DFT results

PBEsol0 run on Ta2O5 [Cmmm], started as Cmmm finished: calculated minimum vertical band gap = 4.870 eV; vs expt.: Ta2O5 (Amm2): band gap 4.0 eV (powder, diffuse reflectance)
HSE06 run on GaBN2 [P-6m2] finished: calculated VBM–CBM gap = 2.52 eV
LDA run on cubic MnCo [Pm-3m] finished: calculated VBM–CBM gap = 0.00 eV
SevenNet-l3i5 (machine-learned potential) run on cubic LiNiGa2 [Fm-3m] (remark: without LO-TO splitting) finished: maximum zone-center phonon frequency (no LO-TO splitting) = 406 1/cm
PBE run on cubic La5Co3Ga2 [I213] finished: calculated gap between occupied and unoccupied bands at the sampled k-points (may overestimate the band gap, reported as 0 below 0.1 eV) = 0.00 eV
vdW-DF-cx run on WCoIr [Imma] (remark: doubtful: the smearing may have much effect on the result) finished: magnetic moment = 0.25 μ_B/atom
PET-MAD-S 1.6 (machine-learned potential) run on monoclinic W2GeSi3 [Cm], uniaxial strain ∥ [001]: -1% finished: average volume per atom = 13.7 A^3/atom
SevenNet-0 (machine-learned potential) run on monoclinic Cs2Ge2Cl3Br3 [Cm] finished: modulus of rigidity (Hill average) = 2.68 GPa, VRH Young's modulus = 7.16 GPa, polycrystalline Poisson's ratio ν (Hill average) = 0.335, isotropic aggregate VP = 1.796 km/s, speed of sound (shear waves, polycrystal) = 0.895 km/s, ΘD (elastic) = 89.26 K
PBE0@PBE run on 8H-SiC finished: calculated VBM–CBM gap = 3.31 eV; vs expt.: band gap 2.86 eV (8H, indirect, exciton gap)
LDA run on monoclinic Cd4HgTe5 [Cm] (remark: doubtful: it includes the strain energy of another functional's geometry) finished: formation energy per atom = -0.29 eV atom⁻¹
EAM (force field) run on L11 PtAg finished: B0 = 190 GPa
MACE-MPA-0 (machine-learned potential) run on monoclinic Zr4Hf3N7 [C2/m], (001) biaxial strain, ε = +1% finished: strain energy Es = 3.139 meV atom⁻¹, mean in-plane stress σ∥ (positive = tensile) = 4.163 GPa
B3LYP run on AlN [Fm-3m] finished: calculated minimum vertical band gap = 7.456 eV; vs expt.: AlN (F-43m): smallest direct gap 5.93 eV (film, spectroscopic ellipsometry)
r²SCAN+SOC run on C15 ZrZn2 [Fd-3m] finished: calculated VBM–CBM gap = 0.00 eV; vs expt.: band gap 0 eV (cubic Laves, MgCu2 type, a metal, no gap)
EAM (force field) run on monoclinic AgCuAl2 [Cm] (remark: doubtful: it relaxed to a cell whose proportions differ from the given one's by over 8%; without LO-TO splitting) finished: maximum zone-center phonon frequency (no LO-TO splitting) = 290 1/cm
PW91 run on rock-salt HfC [Fm-3m], -0.5% biaxial strain in the (001) plane finished: electronic DOS in a window of about ±0.2 eV centered on the Fermi energy = 0.141 states/eV per atom, strain energy Es = 1.151 meV atom⁻¹, mean in-plane stress σ∥ (positive = tensile) = -2.917 GPa